According to PBEsol, Sc2RhAu (space group P4/mmm) has an elastic constant C13 of 114.6 GPa, an elastic constant C33 of 171.1 GPa, an elastic constant C44 of 49.36 GPa, a Poisson's ratio (Hill average) of 0.365, a longitudinal speed of sound in a polycrystal of 4.487 km/s and a transverse speed of sound in a polycrystal of 2.071 km/s.
According to PBEsol, AlB2-type MgB2 (space group P6/mmm, no. 191) has an elastic constant C13 of 35.84 GPa, an elastic constant C33 of 270.0 GPa, an elastic constant C44 of 77.68 GPa, a Poisson's ratio (Hill average) of 0.181, a longitudinal speed of sound in a polycrystal of 10.88 km/s and a transverse speed of sound in a polycrystal of 6.789 km/s. When it is measured, the Poisson's ratio is 0.181 (ceramic, resonant ultrasound spectroscopy).
At the r2SCAN level, BaCo2Sb2 (space group I4/mmm) shows an elastic constant C13 of 40.62 GPa, an elastic constant C33 of 49.83 GPa, an elastic constant C44 of 36.41 GPa, a largest spin moment on one atom of 1.115 μB, a Poisson's ratio (Hill average) of 0.251 and a longitudinal speed of sound in a polycrystal of 3.679 km/s.
At the PBEsol level, Pt2RhCu3 (space group P4/mmm, no. 123) shows an elastic constant C13 of 199.8 GPa, an elastic constant C33 of 239.2 GPa, an elastic constant C44 of 106.6 GPa, a largest spin moment on one atom of 0.490 μB, a Drude plasma energy (mean over directions) of 5.942 eV and a Drude plasma energy (in the basal plane) of 6.425 eV.
At the GFN1-xTB (tight binding) level, Mo3S5Se (space group R3, no. 146) (remark: doubtful: it relaxed to a cell whose proportions differ from the given one's by over 8%) shows an elastic constant C13 of 13.32 GPa, an elastic constant C33 of 66.12 GPa, an elastic constant C44 of 2.79 GPa and a Poisson's ratio (Hill average) of 0.347.
At the PBEsol level, CaSc2ZrO6 (space group R-3, no. 148) shows an elastic constant C13 of 74.69 GPa, an elastic constant C33 of 231.1 GPa, an elastic constant C44 of 63.28 GPa, a Poisson's ratio (Hill average) of 0.277, a longitudinal speed of sound in a polycrystal of 7.718 km/s and a transverse speed of sound in a polycrystal of 4.288 km/s.
At the rVV10 level, Mg2Sc2S2Se3 (space group P-3m1, no. 164) shows an elastic constant C13 of 21.97 GPa, an elastic constant C33 of 55.22 GPa, an elastic constant C44 of 2.67 GPa and a Poisson's ratio (Hill average) of 0.386.
According to PBEsol, TiTaWRu (space group P4mm, no. 99) has an elastic constant C13 of 159.5 GPa, an elastic constant C33 of 402.2 GPa, an elastic constant C44 of 94.00 GPa, a Drude plasma energy (mean over directions) of 5.685 eV, a Drude plasma energy (in the basal plane) of 5.968 eV and a Drude plasma energy (along c) of 5.073 eV.
At the PBEsol level, La2N (space group P4/mmm) shows an elastic constant C13 of 35.34 GPa, an elastic constant C33 of 193.1 GPa, an elastic constant C44 of 37.04 GPa, a Drude plasma energy (mean over directions) of 5.040 eV, a Drude plasma energy (in the basal plane) of 5.135 eV and a Drude plasma energy (along c) of 4.842 eV.
According to PBEsol, LiBSiS4 (space group I-4, no. 82) has an elastic constant C13 of 42.25 GPa, an elastic constant C33 of 66.55 GPa, an elastic constant C44 of 37.38 GPa, a Poisson's ratio (Hill average) of 0.280, a longitudinal speed of sound in a polycrystal of 5.961 km/s and a transverse speed of sound in a polycrystal of 3.296 km/s.
At the LDA level, InSiCN (space group P3m1, no. 156) shows an elastic constant C13 of 87.34 GPa, an elastic constant C33 of 447.6 GPa, an elastic constant C44 of 77.50 GPa, a Poisson's ratio (Hill average) of 0.261, a Vickers hardness (empirical estimate) of 15.76 GPa and a longitudinal speed of sound in a polycrystal of 7.507 km/s.
At the PBEsol level, BaHN (space group I4mm, no. 107) shows an elastic constant C13 of 28.09 GPa, an elastic constant C33 of 102.8 GPa, an elastic constant C44 of 8.00 GPa, a Poisson's ratio (Hill average) of 0.335, a longitudinal speed of sound in a polycrystal of 3.904 km/s and a transverse speed of sound in a polycrystal of 1.947 km/s.